Calculated properties

Mn2Ni (I41/amd)
functional: DFT-r2SCAN
shear elastic modulus: 68.7 GPa
Young's modulus E: 173 GPa
Poisson ratio: 0.26
density ρ: 7.39 g/cm^3
B: 121 GPa
A^U: 2.1

BaMgCuSn2 (#119)
functional: DFT-r2SCAN
shear elastic modulus: 28.7 GPa
Young's modulus E: 71.9 GPa
Poisson ratio: 0.25
density ρ: 5.80 g/cm^3
B: 48.5 GPa
A^U: 0.04

Ag2CrO4 (Fddd)
functional: DFT-r2SCAN
shear elastic modulus: 11.7 GPa
Young's modulus E: 33.0 GPa
Poisson ratio: 0.41
density ρ: 5.71 g/cm^3
B: 54.8 GPa
A^U: 6.1
measured: Ag2CrO4 (Pnma): bulk modulus 52 GPa (powder, 295 K, X-ray diffraction in a diamond-anvil cell to 3.5 GPa); Ag2CrO4 (orthorhombic, Pnma): density 5.625 g/cm³

Ca3Ni2Pt7 (R-3m)
functional: DFT-r2SCAN
shear elastic modulus: 66.0 GPa
Young's modulus E: 173 GPa
Poisson ratio: 0.31
density ρ: 12.6 g/cm^3
B: 153 GPa
A^U: 0.41

hexagonal tungstic oxide (#191)
functional: DFT-r2SCAN
shear elastic modulus: 123 GPa
Young's modulus E: 304 GPa
Poisson ratio: 0.24
density ρ: 6.45 g/cm^3
B: 193 GPa
A^U: 1.7
measured: WO3 (P21/c): density 7.16 g/cm³ (crystalline, approximate), bulk modulus 27 GPa

InF4 (C2/m)
functional: r2SCAN+rVV10
shear elastic modulus: 7.6 GPa
Young's modulus E: 20.5 GPa
Poisson ratio: 0.34
density ρ: 4.06 g/cm^3
B: 3.9 GPa
A^U: 17

Ag3VSe3S (#160)
functional: r2SCAN+rVV10
shear elastic modulus: 8.1 GPa
Young's modulus E: 21.9 GPa
Poisson ratio: 0.35
density ρ: 4.86 g/cm^3
B: 24.5 GPa
A^U: 2.2

CaYGe2 (#38)
functional: DFT-r2SCAN
shear elastic modulus: 49.7 GPa
Young's modulus E: 120 GPa
Poisson ratio: 0.21
density ρ: 4.86 g/cm^3
B: 68.0 GPa
A^U: 0.27

Zn(NO3)2·2H2O (#14)
functional: r2SCAN+rVV10
shear elastic modulus: 18.6 GPa
Young's modulus E: 46.7 GPa
Poisson ratio: 0.26
density ρ: 2.70 g/cm^3
B: 31.6 GPa
A^U: 0.59

Fe6Ni5Rh (#65)
functional: DFT-r2SCAN
shear elastic modulus: 73.1 GPa
Young's modulus E: 195 GPa
Poisson ratio: 0.33
density ρ: 8.78 g/cm^3
B: 194 GPa
A^U: 1.7

Y2NiCuC (P4/mmm)
functional: DFT-r2SCAN
shear elastic modulus: 52.5 GPa
Young's modulus E: 136 GPa
Poisson ratio: 0.29
density ρ: 5.87 g/cm^3
B: 108 GPa
A^U: 1.2

TaVO5 (P4/n)
functional: DFT-r2SCAN
shear elastic modulus: 56.4 GPa
Young's modulus E: 125 GPa
Poisson ratio: 0.10
density ρ: 5.70 g/cm^3
B: 51.5 GPa
A^U: 0.48

zinc-blende BeS (F-43m)
functional: DFT-r2SCAN
shear elastic modulus: 70.0 GPa
Young's modulus E: 169 GPa
Poisson ratio: 0.21
density ρ: 2.36 g/cm^3
B: 97.4 GPa
A^U: 0.37
measured: density 2.36 g/cm³ (cubic, 298 K), bulk modulus 105 GPa

MgFeV(P2O7)2 (#1)
functional: r2SCAN+U
shear elastic modulus: 41.9 GPa
Young's modulus E: 103 GPa
Poisson ratio: 0.23
density ρ: 3.09 g/cm^3
B: 60.1 GPa
A^U: 0.69

MgNb4Rh5 (P4/mmm)
functional: DFT-r2SCAN
shear elastic modulus: 73.8 GPa
Young's modulus E: 197 GPa
Poisson ratio: 0.34
density ρ: 9.76 g/cm^3
B: 200 GPa
A^U: 0.52

ScHfZn2 (P4/mmm)
functional: DFT-r2SCAN
shear elastic modulus: 47.2 GPa
Young's modulus E: 123 GPa
Poisson ratio: 0.30
density ρ: 8.17 g/cm^3
B: 100 GPa
A^U: 2.7